First-principles data

Crystal & Space group & System & Theory & Remark & Result & experiment \\
\hline
Pt2NiIn & P4/mmm & - & DFT (r2SCAN) & the magnetic order is undecided & highest magnetic moment on any atom 0.62 μB; volume magnetization μ$_{0M}$ 0.00 T; modulus of the electron spin polarization P(E$_{F}$) 0.00 %; magnetic energy difference ΔE = E$_{other}$ − E$_{FM}$ (lowest-energy other order) -3 meV per magnetic atom & - \\
Zr$_{9}$C & #12 & - & DFT (r2SCAN) & - & formation energy per atom -0.2 eV atom⁻¹ & - \\
CaMn(PO4)2 & C2/m & (11-1) surface & r2SCAN+U & - & surface formation energy 1.0 J m⁻² & - \\
VAsO$_{4}$ & #14 & - & r2SCAN+U & - & V/N 12 Å^3/atom & - \\
V$_{5}$WO$_{15}$ & #8 & - & SCAN & - & density 4.23 g cm⁻³; Fermi-level density of states 0.14 per eV per atom & - \\
LiMgVO4 & Cmcm & - & G0W0@r2SCAN & - & calculated direct–fundamental quasiparticle gap difference (G₀W₀, electron–hole interaction neglected) 0.17 eV & - \\
CoAl2 & P-3m1 & - & DFT (r2SCAN) & - & net magnetization 0.0 μB/atom & - \\
Zr$_{8}$TaN$_{9}$ & #139 & - & the RPA on the volume (on r2SCAN's orbitals) & - & RPA equilibrium volume 11.76 Å^3/atom & - \\
Sr$_{2}$Ta$_{4}$H$_{13}$ & #216 & - & r2SCAN, harmonic & - & r2SCAN frequency of the lowest optical mode at Γ (negative values denote imaginary frequencies) -72 1/cm; highest Γ-point phonon frequency without LO-TO splitting (r2SCAN) 1773 1/cm; ω$_{min}$ at cell-doubling q-points (r2SCAN, negative if imaginary) -310 1/cm; phonon ω$_{min}$ (r2SCAN, negative if imaginary, else 0) -310 1/cm; r²SCAN maximum phonon frequency ω$_{max}$ 1773 1/cm & - \\
Y$_{2}$Te$_{2}$S & #166 & - & r2SCAN+rVV10 & - & density 5.08 g cm⁻³; decomposition energy ΔE$_{d}$ (compound minus competing phases) 143 meV per atom; atomization energy per atom 5.14 eV atom⁻¹ & - \\
CaVO$_{3}$ & #99 & - & hybrid DFT (HSE06) & - & formation energy per atom -2.9 eV atom⁻¹ & - \\
Y$_{2}$TiO$_{3}$(O$_{2}$)$_{2}$ & #71 & - & r2SCAN+rVV10 & - & net magnetization 0.0 μB/atom & - \\
chromium(II) telluride (CrTe) & #131 & - & DFT (r2SCAN) & - & V/N 30 Å^3/atom & CrTe (P63/mmc): volume 21.31 Å³/atom (diffraction) \\
LiYZrON$_{2}$ & #44 & - & r2SCAN+rVV10 & - & formation energy per atom -2.2 eV atom⁻¹ & - \\
NaFeO2 & P3121 & - & hybrid DFT (HSE06) & - & calculated lowest direct bandgap 4.64 eV; density 3.43 g cm⁻³; decomposition energy ΔE$_{d}$ (compound minus competing phases) 52 meV per atom & NaFeO2 (phase not stated): density 4.05 g/cm³ \\
BaAl2Sb2O7 & R32 & - & DFT (r2SCAN) & - & bulk elastic modulus 61 GPa & - \\